LaAgBi2 (P4/nmm): theory against experiment

Lattice constant a
- calculated, r2SCAN meta-GGA: 4.562 Å
- lab: 4.582 Å (tetragonal layered, CaMnBi2-type, powder X-ray diffraction)

Lattice constant c
- calculated, r2SCAN meta-GGA: 11.01 Å
- lab: 10.62 Å (tetragonal layered, CaMnBi2-type, powder X-ray diffraction)